According to r²SCAN+U, MnTi6TeO16 (Pmmm) has an atomic volume of 10.7 Å^3/atom.
At the r2SCAN level, NaEu3N (P63/mmc) shows an atomic volume of 33.4 Å^3/atom.
According to PBE, B2 ThTe has an atomic volume of 28.6 Å^3/atom. When it is measured, the volume is 28.27 Å³/atom (diffraction).
At the r2SCAN level, Ca2MgAu3P3 (P63/mmc) shows an atomic volume of 19.7 Å^3/atom.
At the r2SCAN level, PdBi (P63/mmc) shows an atomic volume of 22.6 Å^3/atom. When it is measured, the volume is 22.04 Å³/atom (diffraction).
At the r²SCAN+rVV10 level, Tl2InReO6 (Fm-3m) shows an atomic volume of 13.4 Å^3/atom.
At the r2SCAN level, Ca4Cu3Zn5 (Pm) shows an atomic volume of 19.7 Å^3/atom.
According to r2SCAN, NdZn3As3 (P63/mmc) has an atomic volume of 22.0 Å^3/atom.
According to r2SCAN, chalcopyrite Ga2AsP has an atomic volume of 21.4 Å^3/atom.
According to PBE, SmRh2In (Fm-3m) has an atomic volume of 19.0 Å^3/atom.
At the r2SCAN level, CaB6O10 (P1) shows an atomic volume of 7.7 Å^3/atom.
According to r2SCAN, TaWB8 (P-6m2) has an atomic volume of 8.5 Å^3/atom.